Simulation summary

| crystal | symmetry | system | method | remark | result | measured |
|---|---|---|---|---|---|---|
| Ga2Al3P3As2 | R3m | +1.5% biaxial strain in the (0001) plane | DFT (PBE) | - | a-axis lattice constant 4.018 Å; cell length c 48.16 Å; D$_{calc}$ 3.427 g cm⁻³; avg. NN distance r$_{NN}$ 2.417 Å; min. Ga–1NN distance 2.392 Å; first-shell Ga bond distance (max.) 2.489 Å | - |
| Ga2PAs | Cm | -2% biaxial strain in the (100) plane | DFT (PBEsol) | - | theoretical bandgap energy 0.94 eV | unstrained GaP0.5As0.5 (alloy, F-43m): band gap 2.05 eV |
| Zr2AsN2 | I4/mmm | at 2 GPa | DFT (PBEsol) | - | volume per atom 15.6 Å^3/atom | - |
| LaYAl$_2$O$_6$ | P4/mmm | at a pressure of 20 GPa | PBE0@PBE | - | theoretical lowest direct band-gap energy E$_{dir}$ 6.125 eV | - |
| YGaP2 | P-4m2 | - | DFT (PBE) | doubtful: the gap is so narrow that the bands may be inverted | CBM effective mass 0.39 m₀ | - |
| Sb2Se2Te | R-3m | +3% biaxial strain in the (0001) plane | PBE+D3(BJ) | - | strain energy E$_s$ 11.79 meV atom⁻¹; avg. in-plane stress (+ = tension) 2.207 GPa | - |
| TaMnB$_4$ | R3m | -2% equibiaxial strain in (0001) | DFT (PBEsol) | - | theoretical bandgap energy 0.00 eV | - |
| MnSb2F12 | P-1 | - | DFT (LDA) | - | magnetization M 0.33 μB/atom | - |
| BaSrSb$_4$O$_{12}$ | P2/m | -0.75% equibiaxial strain in (001) | DFT (PBE) | - | CBM effective mass 0.42 m₀ | - |
| SrPbRu$_2$O$_6$ | I$\bar{4}$2m | - | DFT (PBE) | - | volume per atom 12.5 Å^3/atom | - |
| SnPtS$_4$ | P2/m | - | r²SCAN+rVV10 | - | formation energy per atom -0.56 eV/atom | - |
| double perovskite La$_2$CrFeO$_6$ | R$\bar{3}$ | - | MACE-MPA-0+D3(BJ) (machine-learned potential) | without LO-TO splitting | top zone-centre optical mode 547 cm⁻¹ | - |
| Mg$_2$ZnO$_3$ | P$\bar{3}$m1 | under uniaxial strain of -3% in the [0001] direction | DFT (PBEsol) | - | a-axis lattice constant 3.017 Å; cell length c 7.089 Å; D$_{calc}$ 4.813 g cm⁻³; avg. NN distance r$_{NN}$ 2.096 Å; min. O–1NN distance 2.087 Å; first-shell O bond distance (max.) 2.125 Å | - |
| NbMo$_3$Se$_8$ | Pmm2 | under uniaxial strain of +3% in the [001] direction | DFT (LDA) | doubtful | electronic density of states near the Fermi level (within about 0.4 eV) 0.271 states/eV per atom | - |
| Fe$_2$Pt$_3$Ni$_3$ | P4mm | +1.5% equibiaxial strain in (001) | DFT (PBEsol) | - | volume per atom 12.7 Å^3/atom | - |
| WRe$_3$S$_3$Se$_5$ | Pm | - | r²SCAN+rVV10 | - | theoretical bandgap energy 0.00 eV | - |
| ZrPtS$_4$ | P2/m | -4.5% equibiaxial strain in (100) | PBE+D3(BJ) | doubtful: the gap is so narrow that the bands may be inverted | harmonic mean of the directional hole effective masses 0.526 m₀ | - |
| CdAuP$_3$ | C2/m | -3% (010) biaxial strain, out-of-plane dimension fixed | WC | - | theoretical bandgap energy 0.00 eV | - |
| VPt$_2$Si$_3$ | Pmc2$_1$ | - | DFT (PBEsol) | - | formation energy per atom -0.69 eV/atom | - |
| Sn$_4$NF$_4$Cl | Cm | - | rVV10 | - | formation energy per atom -1.53 eV/atom | - |
| WGeSi | Fdd2 | - | rSCAN | - | electronic density of states near the Fermi level (within about 0.2 eV) 0.376 states/eV per atom | - |
| Na$_2$NiAlF$_7$ weberite | - | - | DFT (r2SCAN) | - | theoretical bandgap energy 3.35 eV | - |
| PbSiGe$_2$ | P3m1 | - | optB86b-vdW | - | electronic density of states near the Fermi level (within about 0.2 eV) 0.227 states/eV per atom; avg. Fermi velocity v$_F$ 4.367 10⁵ m/s | - |
| Ba$_3$Ti$_2$SnO$_9$ | Cmmm | -3% equibiaxial strain in (001) | MACE-MPA-0 (machine-learned potential) | - | volume per atom 13.1 Å^3/atom | - |
| B2 AuCd | Pm-3m | - | DFT (r2SCAN) | - | electronic density of states near the Fermi level (within about 0.2 eV) 0.235 states/eV per atom; avg. Fermi velocity v$_F$ 15.83 10⁵ m/s; single-crystal elastic constant C11 105.2 GPa; single-crystal elastic constant C12 105.0 GPa; single-crystal elastic constant C44 42.94 GPa | C11 90.3 GPa (bcc, ordered, single crystal), C12 82.9 GPa (bcc, single crystal, ordered), C44 43.9 GPa (bcc, ordered, single crystal) |
| Mg$_3$Zn$_5$O$_8$ | Pm | - | DFT (PBE) | - | a-axis lattice constant 7.730 Å; cell parameter along the b axis 3.296 Å; cell length c 7.730 Å; D$_{calc}$ 4.463 g cm⁻³; avg. NN distance r$_{NN}$ 1.991 Å; lattice angle β of the conventional cell 94.45 degrees | - |
| CrSeTe | P3m1 | +1.5% [0001]/[11$\bar{2}$0] shear strain | rev-vdW-DF2 | - | magnetization M 0.78 μB/atom | - |
| hexagonal GaTe | - | - | PBE+D3(BJ) | - | volume per atom 29.9 Å^3/atom | GaTe (C2/m): volume 29.94 Å³/atom (diffraction) |
| t-Se | - | - | PET-OMat-S+D3(BJ) (machine-learned potential) | - | volume per atom 25.3 Å^3/atom | volume 27.26 Å³/atom (diffraction) |
| PdCoPt$_3$Ni$_3$ | P$\bar{4}$m2 | - | DFT (r2SCAN) | - | magnetization M 0.75 μB/atom | - |
| TiTaC$_2$ | P4/mmm | - | DFT (PBEsol) | - | volume per atom 10.5 Å^3/atom | - |
| AuVOSe | Pmm2 | - | DFT (PBEsol) | - | electronic density of states near the Fermi level (within about 0.2 eV) 0.598 states/eV per atom; avg. Fermi velocity v$_F$ 3.148 10⁵ m/s; near-E$_F$ spin polarization 30.16 %; maximum site-projected spin moment 0.715 Bohr magnetons | - |